First-principles data

Q: What does LDA give for Ca2LiPSe (space group #123) (-3% biaxial strain in the (001) plane)?
A: The volume is 23 Å³/atom.

Task: estimate the r2SCAN result for Fe5Ni (space group #10).
Answer: volume 12 Å³/atom

Task: estimate the WC result for half-Heusler SnIrNb.
Answer: mean electron effective mass 0.22 m_e

Task: estimate the r²SCAN+D3(BJ) result for InCsH4 (space group #216).
Answer: formation energy -0.1 eV/atom

Q: What does optPBE-vdW give for SnRh2V (space group #139)?
A: The volume is 16 Å³/atom.
As measured, SnRh2V (I4/mmm) has a volume of 15.04 Å³/atom (diffraction).

Task: estimate the r2SCAN result for GaAl2As3 (space group I-4m2) (+1% uniaxial strain along [001]).
Answer: mean transverse strain -0.309 %

Task: estimate the PBEsol result for NbSi2 (space group Cmcm) (+1.2% biaxial strain in the (001) plane).
Answer: volume 15 Å³/atom
Experiment gives unstrained NbSi2 (P6222) a volume of 14.60 Å³/atom (diffraction).

Task: estimate the HSE06 result for YTlTe2 (space group #160) (on the lattice of TlBiTe2).
Answer: lowest optical phonon at the zone centre (negative if imaginary) 39.28 cm⁻¹

Task: estimate the PBEsol+DMFT result for NaNiO2 (space group P21/c) (+1.5% shear strain between [100] and [010]).
Answer: largest lasting moment of a d shell in the paramagnet 1.000 μB, largest instantaneous moment of a d shell 1.368 μB and mass enhancement of the quasiparticles 3.810

Task: estimate the MS-PBEl result for Ba2AgAuSb2 (space group Pc) (remark: doubtful: it includes the strain energy of another functional's geometry).
Answer: formation energy -0.9 eV/atom

Task: estimate the PBEsol result for ZnAgHfMg (space group #216).
Answer: formation energy -0.1 eV/atom

Task: estimate the vdW-DF3-opt2 result for Cu4Hg2SiGeS8 (space group Pm) (remark: doubtful: it includes the strain energy of another functional's geometry).
Answer: formation energy -0.4 eV/atom

Task: estimate the r2SCAN result for Li2La2Mg2Si3Ge (space group #5).
Answer: mean distance from the Li site to its 8 nearest neighbours 2.871 Å

Task: estimate the HSE06 result for Zn4CaSe4Te (space group #44).
Answer: computed smallest direct gap 2.036 eV

Task: estimate the r2SCAN result for LiLuC2O6 (space group R-3).
Answer: mean electronic relative permittivity 2.883, long-wavelength refractive index (mean over directions) 1.698 and birefringence (extraordinary less ordinary index) -0.215

Task: estimate the HSE06 result for SnPt5Sb (space group #123) (remark: without LO-TO splitting).
Answer: highest zone-center phonon frequency 210 cm-1